Simulation summary

We ran rVV10 on a two-dimensional (2D) nanosheet of monoclinic Zr$_2$TiS$_4$Se$_2$ (space group Cm) (2L) and found that its computed smallest direct gap is 0.537 eV.
We ran SevenNet-0 (machine-learned potential) on tetragonal V$_5$Se$_4$ (110) (space group I4/m) (t$_{film}$ = 19.5 Å) and found that its surface energy is 0.24 J/m2.
When triclinic Au$_3$Ge$_2$ (010) (space group P$\bar{1}$) (t$_{film}$ = 21.0 Å) is calculated with GGA-PBEsol, the mean distance to the nearest neighbour is 2.578 Å, the distance between the film's outermost nuclei is 19.56 Å and the shortest distance between two atoms is 2.510 Å.
We ran r²SCAN on a chromium substitutional on iron (CrFe) (next to 8 Fe) in D03 Fe$_3$Ga (space group Fm$\bar{3}$m) (1 of 24 replaced) and found that its substitution energy is 1.11 eV.
We ran rev-vdW-DF2 on Bi substituting for Te (site 2 of 7) in W4STe7 (space group Cm) (1 in 14) (remark: doubtful: it includes the strain energy of another functional's geometry) and found that its substitution energy is 1.44 eV.
We ran LDA on a thin (001)-oriented layer of Y$_2$Sb (around 8 angstroms thick, outermost yttrium swapped out for erbium) and found that its work function is 2.59 eV.
We ran SCAN+rVV10 on orthorhombic Mg$_5$RhIn$_2$ (space group Amm2) and found that its density of states within about 0.4 eV of the Fermi level is 0.298 states/eV per atom.
When monoclinic Fe$_2$CoPt$_3$ (001) (space group P2/m) (t$_{film}$ = 13.0 Å) is calculated with r²SCAN, the work function is 4.97 eV.
When rhombohedral SnGe (space group R3m) is calculated with vdW-DF2, the density of states within about 0.4 eV of the Fermi level is 0.075 states/eV per atom.
We ran GGA-PBEsol on rhombohedral Zr$_2$Ti$_4$NbN$_7$ (space group R$\bar{3}$m) and found that its density of states within about 0.4 eV of the Fermi level is 0.392 states/eV per atom.
We ran MS1 on a thin (100)-oriented layer of La$_2$Rh$_2$Bi (thickness t ≈ 8 Å (ordered-cell indices)) and found that its work function is 2.78 eV.
When a two-dimensional (2D) nanosheet of monoclinic PdZrWSe$_6$ (space group Cm) (2L) is calculated with HSE06+D3(BJ), the computed band gap is 0.00 eV.
We ran N12-SX on C substituting for P (site 1 of 2) in MgSb2P2O10 (space group P1) (1 in 6) and found that its computed widest gap near the Fermi level is 1.696 eV, its computed gap between filled and empty levels is 1.188 eV, its net spin moment of the cell is 1 μB and its largest spin moment on one atom is 0.417 μB.
When monoclinic RbGeF$_2$Cl (010) (space group P2$_1$/m) (t$_{film}$ = 9.0 Å) is calculated with HISS, the electron affinity is 1.72 eV.
When rhombohedral Pb$_4$GeTe$_5$ (11$\bar{2}$0) (space group R$\bar{3}$m) (t$_{film}$ = 6.7 Å) is calculated with r²SCAN, the electron affinity is 4.38 eV.
We ran r²SCAN on M-fergusonite LuNbO$_4$ and found that its formation energy is -3.48 eV/atom.
When a neutral yttrium-site vacancy (VY) (site 2 of 3) in rhombohedral La$_3$Y$_5$S$_8$ (space group R$\bar{3}$m) (32-atom supercell) is calculated with GGA-PBEsol, the density of states within about 0.4 eV of the Fermi level is 0.421 states/eV per atom.
We ran GGA-PBEsol on silver cobalt iridium telluride (Ag2CoIrTe4) (space group #10) and found that its density of states within about 0.4 eV of the Fermi level is 0.336 states/eV per atom and its energy of mixing from AgIrTe2 and AgCoTe2 in the R-3m structure is 16.07 meV/atom.
We ran rVV10 on a tantalum substitutional on bismuth (TaBi) in tetradymite-type Bi$_2$Se$_2$Te (1 of 14 replaced) and found that its computed widest gap near the Fermi level is 0.793 eV and its computed gap between filled and empty levels is 0.000 eV. In the lab, undoped Bi2Se2Te (alloy, R-3m) shows a band gap of 0.25 eV (ARPES at 10-80 K).
We ran HSE on monoclinic PdZn$_3$ (space group C2/m) and found that its density of states within about 0.4 eV of the Fermi level is 0.236 states/eV per atom.
When a carbon substitutional on nitrogen (CN) in rhombohedral Sr$_4$N$_2$BrI (space group R$\bar{3}$m) (1 of 8 replaced) is calculated with HSE (remark: doubtful: differences from other cells or methods may come from unequal k-meshes, smearings or other settings), the largest spin moment on one atom is 0.316 μB.
When orthorhombic TiV$_3$ (space group Cmcm) is calculated with HSE, the density of states within about 0.2 eV of the Fermi level is 1.077 states/eV per atom.
We ran r²SCAN-L on monoclinic TiCoNi$_2$Si$_2$ (space group P2$_1$/m) and found that its density of states within about 0.4 eV of the Fermi level is 0.675 states/eV per atom.
We ran GGA-PBEsol on P substituting for S (site 3 of 3) in MgLa3AlS7 (space group P63) (1 in 14) and found that its substitution energy is 2.91 eV.